{"formula": "ZrTi3Si4", "sg": "Pm", "case": "+1% biaxial strain in the (100) plane", "xc": "PBEsol", "volume [Å³ per atom]": 15.5}
{"formula": "Hf2TiVO8", "sg": "C2/m, no. 12", "xc": "PET-OMat-S (machine-learned potential)", "volume [Å³ per atom]": 11.6}
{"formula": "cubic perovskite KMgF3", "sg": "Pm-3m", "xc": "SevenNet-0 (machine-learned potential)", "volume [Å³ per atom]": 13.3, "experiment": "volume 12.67 Å³/atom (diffraction)"}
{"formula": "Ta4Ti3C7", "sg": "Cm, no. 8", "case": "(001) plane strained biaxially by -1%", "xc": "SevenNet-0 (machine-learned potential)", "volume [Å³ per atom]": 10.7}
{"formula": "Zr4Co7Ge6", "sg": "Im-3m", "xc": "PBE", "volume [Å³ per atom]": 14.4}
{"formula": "ReMoO6", "sg": "P4/nmm, no. 129", "case": "(001) plane strained biaxially by -3%", "xc": "PBE", "volume [Å³ per atom]": 13.7}
{"formula": "ordered W0.5Mo0.5S1.5Se0.5", "sg": "P3m1, no. 156", "xc": "PBE+D3(BJ)", "volume [Å³ per atom]": 17.9}
{"formula": "NbMo3Se8", "sg": "Pmm2", "xc": "r2SCAN+D3(BJ)", "volume [Å³ per atom]": 20.8}
{"formula": "TaSbO5", "sg": "Cmmm, no. 65", "case": "at 5 gigapascals", "xc": "PBE", "volume [Å³ per atom]": 18.3}
{"formula": "YGaAlN3", "sg": "P3m1, no. 156", "xc": "PBE", "volume [Å³ per atom]": 11.0}
{"formula": "Ti2Ta2Si3Ge", "sg": "Pmm2", "xc": "r2SCAN", "volume [Å³ per atom]": 15.3}
{"formula": "TaNb3P4", "sg": "C2", "case": "+3% biaxial strain in the (001) plane", "xc": "PET-OMat-S (machine-learned potential)", "volume [Å³ per atom]": 16.8}